Simulation summary

Q: What does r²SCAN give for a Sb substitutional on S (Sb_S) in AgCuCdSiS4 [#82] (1 in every 16 substituted)?
A: The lattice constant a is 5.589 Å, the cell parameter along the c axis is 10.77 Å, the avg. dopant–NN distance (4 neighbors) is 2.623 Å and the lattice volume change on a per-atom basis is 2.252 %.

Q: What does r2SCAN+D3(BJ) give for TeSe2 [#5]?
A: The lattice constant a is 7.646 Å, the unit-cell edge length b is 4.272 Å and the cell parameter along the c axis is 5.329 Å.

Task: estimate the r²SCAN result for Fe3CoPd2Ni6 [#6].
Answer: lattice constant a 5.120 Å, unit-cell edge length b 3.568 Å and cell parameter along the c axis 8.060 Å

Q: What does r²SCAN give for ZnSiSb2 [#122]?
A: The lattice constant a is 6.064 Å, the cell parameter along the c axis is 11.95 Å, the theoretical density is 5.095 g/cm3, the ⟨dNN⟩ is 2.605 Å and the minimum interatomic distance is 2.597 Å.

Task: estimate the r²SCAN result for a Ge substitutional on Ga (Ge_Ga) (9-fold site) in Y4PtGa12 [#229] (1 in every 24 substituted).
Answer: lattice constant a 8.578 Å, avg. dopant–NN distance (9 neighbors) 2.872 Å and lattice volume change on a per-atom basis 0.236 %

Q: What does r²SCAN give for a S substitutional on Te (S_Te) (site 2 of 3) in Cd2ZnTe3 [#9] (1 in every 18 substituted)?
A: The lattice constant a is 7.794 Å, the unit-cell edge length b is 13.53 Å, the cell parameter along the c axis is 7.773 Å, the avg. dopant–NN distance (4 neighbors) is 2.543 Å and the lattice volume change on a per-atom basis is -1.805 %.

Task: estimate the r²SCAN result for KAs4O6Br [#191].
Answer: lattice constant a 5.267 Å and cell parameter along the c axis 9.029 Å
Experimentally, KAs4O6Br (P6/mmm) has a = 5.26, c = 8.97 Å (diffraction).

Task: estimate the r²SCAN result for a B substitutional on C (B_C) (site 2 of 7) in Sn2Si6C7Ge [#8] (1 in every 14 substituted).
Answer: lattice constant a 22.58 Å, unit-cell edge length b 3.241 Å, cell parameter along the c axis 5.823 Å, avg. dopant–NN distance (4 neighbors) 2.022 Å and lattice volume change on a per-atom basis 0.784 %